First-principles data

crystal  symmetry  system  theory  remark  result  measured
Al4TeSe2S  P3m1  -  PBE+D4  -  E_form -0.62 eV per atom  -
ZnSiO3 (zinc metasilicate)  R32  +4.5% [11-20] uniaxial strain, lateral dimensions fixed  HSE06@PBE  -  theoretical band gap 4.71 eV  -
ruthenium cobalt platinum silicide Ru2CoPtSi8  R3m  -  PET-OMat-S (machine-learned potential)  -  bulk modulus B0 161 GPa  -
KBiSn2O6  P4/mmm  -  PBEsol  doubtful  average distance from each atom to its closest neighbor 2.176 Å; c 8.090 Å; mean Sn-site bond distance (CN = 6) 2.036 Å  -
titanium rhenium sulfide TiReS4  -  freestanding sheet  PBE+SOC  -  work function Φ 5.77 eV  -
Mn2SiTeO7  Cm  -0.8% equibiaxial strain in (001)  PBEsol  -  magnetic moment 0.73 Bohr magnetons per atom  -
Nb3MoO6  R3  +1% biaxial strain in the (0001) plane  r2SCAN  -  a 4.931 Å; c 16.28 Å; calculated density 6.839 g/cc; average distance from each atom to its closest neighbor 2.094 Å; minimum first-shell coordination distance d_min of O 2.088 Å; largest O–ligand distance in the first coordination shell 2.169 Å  -
titanium aluminum nitride Ti2AlN3  P-3m1  at a pressure of 8 GPa  PBE  -  D(E) averaged from about 0.2 eV below to about 0.2 eV above EF 0.256 states/eV per atom  -
vanadium tungsten nitride V2W3N5  P-6m2  uniaxially strained by +2.4% along [0001]  PET-MAD-S 1.6 (machine-learned potential)  -  E(ε) − E(0) 10.01 meV per atom; uniaxial stress σ (positive in tension) 14.23 GPa  -
Sn7C4Ge3  R3m  at 3 GPa  PBEsol  -  mean atomic volume 19.7 Å³/atom  -
tin tungsten oxide SnWO5  Pm  -  CHGNet 0.3.0 (machine-learned potential)  -  mean atomic volume 14.2 Å³/atom  -
PdGe  F-43m  -  PBEsol  -  theoretical band gap 0.00 eV  -
strontium titanium lead oxide Sr2TiPbO6  I4/m  -  r2SCAN  doubtful: it includes the strain energy of another functional's geometry  E_form -2.69 eV per atom  -
lithium barium phosphide LiBaP  P-62m  -  PBE  -  average electron effective mass 0.38 m0  -
Eu4OI6  P6_3mc  -  PBE+U  -  E_form -2.15 eV per atom  -
YNbO4 (yttrium niobate)  Cmmm  -  LDA  -  theoretical band gap 2.26 eV  YNbO4 (monoclinic fergusonite, C2/c): band gap = 4.56 eV (powder, 300 K, diffuse reflectance)
molybdenum iridium oxide Mo3IrO8  R-3  -0.8% equibiaxial strain in (0001)  LDA  -  D(E) averaged from about 0.4 eV below to about 0.4 eV above EF 0.600 states/eV per atom; spin polarization near the Fermi level 18.05 %; largest single-site spin moment (m_max) 0.955 μB  -
molybdenum tungsten selenide Mo3WSe8  Imm2  -  PBE+D3(BJ)  -  E_form -0.65 eV per atom  -
antifluorite sodium selenide  Fm-3m  +1% equibiaxial strain in (110)  LDA  -  mean atomic volume 25.0 Å³/atom  unstrained Na2Se (Fm-3m): volume = 26.31 Å³/atom (diffraction)
Au-Ga compound AuGa  Pnma  -  r2SCAN  -  D(E) averaged from about 0.2 eV below to about 0.2 eV above EF 0.208 states/eV per atom  -
CaFeB3O7  Cmme  -  r2SCAN  -  magnetic moment 0.00 Bohr magnetons per atom  -
GeBiSbTe4  -  freestanding sheet, isotropic in-plane strain of -0.5%  GLLB-SC  -  average electron effective mass 0.12 m0  -
FeS  P63/mmc  -  PET-OMat-S (machine-learned potential)  -  mean atomic volume 12.2 Å³/atom  FeS (P-62c): volume = 15.09 Å³/atom (diffraction)
tantalum niobium carbide TaNb2C3  C2/m  C2/m-type order, 39% pairs of dissimilar atoms  r2SCAN  -  mean atomic volume 11.2 Å³/atom  -